First-principles data

Nb6O (Fddd), (103) surface | r²SCAN | surface energy 2.4 J/m²
triclinic InTlZn7Ge7As16 (P1) | HSE06 | density 5.48 g/cm³ | energy above competing phases 21 meV/atom
orthorhombic C3F4(011) (Pbcn) | r2SCAN+rVV10 | surface energy 0.2 J/m²
tetragonal RuNi2Ta (P4/mmm) | r²SCAN | density 12.89 g/cm³ | energy above competing phases -5 meV/atom | cohesive energy 6.18 eV/atom | states at Fermi level 0.63 per eV per atom
Fe13Ga3 (Amm2), (100) surface | RPBE | adsorption energy of whole NH3 in RPBE -0.25 eV
Dy5Lu3Ir2In2 (F-43m) | r²SCAN | density 10.55 g/cm³ | states at Fermi level 0.49 per eV per atom
Mn10AlSi9N20 (I-4) | r²SCAN | bulk modulus 192 GPa
orthorhombic Sc2La2Sr2O7S (Cmmm) | HSE06 | calculated least direct gap 4.39 eV
triclinic Cs2S8O25 (P-1) | HSE06 | calculated least direct gap 6.86 eV
NbO (Pm-3m) | r²SCAN | density 7.23 g/cm³ | energy above competing phases -52 meV/atom | cohesive energy 6.83 eV/atom | states at Fermi level 0.35 per eV per atom [experimental value: density = 7.3 g/cm³ (X-ray), cohesive energy = 7.3 eV per atom (heat of atomization of crystalline solid)]
orthorhombic ThLa2Te5(011) (Pnma) | r²SCAN | adsorption energy of whole NH3 in r2SCAN -1.18 eV
orthorhombic PdTa2B (Cmcm) | PBEsol | shear modulus 120 GPa | Young's modulus 311 GPa
rhombohedral Al6Co7Fe2 (R-3m), H_i center | r²SCAN | change of the cell's net moment with one H atom added -0.06 μB | net moment lost on adding one H atom 0.06 μB
hexagonal V3Hf2Si (P6_3/mmc) | r²SCAN | density 9.07 g/cm³ | energy above competing phases 57 meV/atom | cohesive energy 5.57 eV/atom | states at Fermi level 0.59 per eV per atom
Laves phase Bi2Cs (Fd-3m) | r2SCAN+rVV10 | volume 38 Å³ per atom
hexagonal Re5W2CN2 (P-6m2) | r²SCAN | volume 12 Å³ per atom
monoclinic Bi2K (P2_1/m) | r2SCAN+rVV10, from the elastic constants | longitudinal sound speed of a polycrystal 2.01 km/s | shear sound speed of a polycrystal 1.00 km/s | Debye temperature from the elastic constants 98 K [experimental value: Bi2K (Fd-3m): Debye temperature = 123.4 K (single crystal, calorimetric, low-temperature specific heat)]
cubic Be2PtNi(100) (Fm-3m), ISPIN = 1 | r²SCAN | work function 4.5 eV
Ga2Al4O9 (C2/m) | HSE06 | calculated band gap 5.5 eV
monoclinic ordered Cs0.25Na0.75InTe2 (Cc) | r2SCAN+rVV10 | formation energy -0.7 eV per atom
monoclinic Ga16PtNi7S32 (C2/m) | r2SCAN+rVV10 | density 4.17 g/cm³ | energy above competing phases 27 meV/atom | cohesive energy 4.07 eV/atom
Na15W4O20 (P-1) | r2SCAN+U | formation energy -2.1 eV per atom
Lu4Al2O9 (P21/c) | r2SCAN+U ΔSCF, scaled to measurement | estimated energy of Ce³⁺'s lowest 4f-5d absorption 3.11 eV
cubic Zr2Hf6N (Fm-3m) | r²SCAN | shear modulus 54 GPa | Young's modulus 140 GPa